Ca3PVO7 (I4mm)
functional: PET-OMat-S (machine-learned potential)
remark: without LO-TO splitting
top optical phonon: 902 cm-1

GeSi3O8 (C2/m), (100) in-plane biaxial strain of +1.5%
functional: PBE0@PBE
theoretical smallest direct gap: 5.991 eV

α-GeTe (R3m)
functional: r2SCAN meta-GGA
lowest optical phonon at the zone centre (negative if imaginary): 105.9 cm⁻¹

NbW (Pm-3m)
functional: DFT (PBE)
density: 13.56 g/cm³
mean distance to the nearest neighbour: 2.802 Å
lattice constant a: 3.236 Å
mean distance from the W site to its 14 nearest neighbours: 2.988 Å

GeSi2O6 (C222), +1.6% [001] uniaxial strain
functional: PBE+D3(BJ)
volume: 14.7 Å³/atom

ZnCdBr4, nanosheet
functional: PET-MAD-S 1.6 (machine-learned potential)
mean in-plane Young's modulus of the sheet: 29.90 N/m

ScRuBi2O6 (R3)
functional: DFT-LDA
remark: doubtful
volume: 12.2 Å³/atom

InHF2 (P4/mmm), using the ScHF2 cell parameters
functional: r2SCAN meta-GGA
theoretical smallest direct gap: 3.256 eV

Al3Ga3Zr2 (I-4m2)
functional: DFT (PBE)
remark: doubtful: it includes the strain energy of another functional's geometry
energy of formation: -0.48 eV/atom

H2TaNbO6 (R-3)
functional: DFT-LDA
energy of formation: -2.38 eV/atom

SnAl (P-6m2)
functional: PET-OMAD-S (machine-learned potential)
remark: without LO-TO splitting
top optical phonon: 227 cm-1

rhombohedral Sb, (0001) in-plane biaxial strain of +1%
functional: DFT (PBE)
remark: without LO-TO splitting
top optical phonon: 142 cm-1
measured: unstrained Sb (R-3m): highest zone-centre phonon = 150.8 cm⁻¹ (single crystal, 290 K, femtosecond pump-probe reflectivity)

CrMnGe2 (Fm-3m)
functional: DFT (PBE)
density of states within about 0.2 eV of the Fermi level: 0.445 states/eV per atom
mean Fermi velocity: 4.260 10⁵ m/s
spin polarisation near the Fermi level: -37.93 %
largest spin moment on one atom: 2.257 μB

Ta2ScYO8 (C2)
functional: DFT-LDA
remark: doubtful
mean electron mass: 1.45 m_e

AlGa2InSe4 (P3m1), (0001) in-plane biaxial strain of -1%
functional: PBE+D3(BJ)
hole mass (harmonic mean over directions): 0.329 m_e
energy relative to the unstrained cell: 1.777 meV/atom
mean in-plane stress, positive in tension: -1.052 GPa

WC-type HfS
functional: DFT (PBE)
shear modulus (Hill average): 94.94 GPa
Young's modulus (Hill average): 236.2 GPa
elastic constant C11: 237.4 GPa
elastic constant C12: 96.24 GPa
elastic constant C13: 110.2 GPa
elastic constant C33: 283.9 GPa

AlGaIn2N4 (P3m1), (0001) in-plane biaxial strain of -0.5%
functional: GFN1-xTB (tight binding)
volume: 14.9 Å³/atom

ZrSe2 (P-3m1)
functional: DFT-LDA
lowest optical phonon at the zone centre (negative if imaginary): 103.8 cm⁻¹

C, nanosheet, uniaxially strained in-plane by +2%, normal to a shortest lattice vector, remaining dimensions unchanged
functional: revPBE
remark: doubtful: the k-mesh, or the interpolation on it, may be too coarse
energy relative to the unstrained cell: 9.227 meV/atom
uniaxial stress, positive in tension: 6.414 N/m

AlGa3P4 (R3m)
functional: DFT (PBE)
theoretical smallest direct gap: 1.790 eV

Zn6GaAl3O12 (Cm), +1% biaxial strain in the (001) plane
functional: r2SCAN meta-GGA
hole mass (harmonic mean over directions): 1.362 m_e
energy relative to the unstrained cell: 1.470 meV/atom
mean in-plane stress, positive in tension: 2.411 GPa

GeSi3 (P-4m2), +2% biaxial strain in the (100) plane
functional: PET-MAD-S 1.6 (machine-learned potential)
lowest optical phonon at the zone centre (negative if imaginary): 141.8 cm⁻¹

Hg3Mg2S4Se (R3m)
functional: optB86b-vdW
energy of formation: -0.68 eV/atom

SnHfS2Se2 (P3m1), +3% equibiaxial strain in (0001), other strain components zero
functional: HSE06@PBE
theoretical band gap: 1.41 eV

In5PAs4 (I-4m2)
functional: DFT-LDA
theoretical band gap: 0.00 eV

LiHZnP2O7 (P-1)
functional: DFT (PBE)
theoretical band gap: 4.54 eV

MnCdCl4, nanosheet
functional: HSE06 hybrid DFT
electron affinity: 3.14 eV

Se (Pbam)
functional: DFT-LDA
remark: doubtful: it includes the strain energy of another functional's geometry
energy relative to the C2/m structure: 40.75 meV/atom

Sn2Pb2Ag (Ccc2)
functional: PET-OMAD-S (machine-learned potential)
volume: 26.6 Å³/atom

B3NPAs (P3m1)
functional: DFT (PBEsol)
energy of formation: -0.07 eV/atom

Zn2CdMgS4 (P3m1), (0001) in-plane biaxial strain of +0.75%
functional: AM05
theoretical band gap: 1.67 eV

MoVCo2O8 (C2/m)
functional: PBE+U
net moment: 0.08 μB/atom